Computed values

Q: What does DFT-r2SCAN give for Cs$_{8}$Ta$_{7}$SbF$_{48}$ (R3, rhombohedral) (remark: without LO-TO splitting)?
A: The highest optical phonon frequency at Γ is 688 cm^-1.

Q: What does DFT-r2SCAN give for Sr$_{2}$CuO$_{3}$ (Immm, orthorhombic)?
A: The plasma energy (minimum over polarisation directions) is 0.13 eV, the solar absorptance α$_{s}$ (flat surface) is 70 %, the Q$_{LSP}$ (−ε′/ε″) at 633 nm is 0.00, the 633 nm reflectivity is 34 % and the T$_{vis}$ (daylight, 10 nm thick film) is 91 %.

Task: estimate the an optimally tuned hybrid with spin-orbit coupling result for Na2CdZnF6 (R3).
Answer: theoretical band gap E$_{g}$ 9.54 eV

Task: estimate the DFT-r2SCAN result for K2Ba2OTe2 (I4/mmm).
Answer: theoretical E$_{g}$^dir 2.45 eV

When AgAuCd2 (Fm-3m) is measured, the volume is 18.35 Å³/atom (diffraction).
Q: What does DFT-r2SCAN give for AgAuCd$_{2}$ (Fm$\bar{3}$m, cubic)?
A: The volume per atom is 18.7 Å³/atom.

Task: estimate the DFT-PBEsol result for Na$_{2}$MgSiS$_{4}$ (Pc, monoclinic).
Answer: volume per atom 23.5 Å³/atom

Task: estimate the HSE06+D3 result for HgZnCl$_{4}$ (P$\bar{4}$2c, tetragonal).
Answer: theoretical band gap E$_{g}$ 3.93 eV

Q: What does an optimally tuned hybrid (PBE-based) give for Sr2ZnSi2O7 (P-421m)?
A: The SR exact-exchange weight from optimal tuning is 34.6 % and the spread Ω of the Wannier function used in the optimal tuning is 1.04 Å².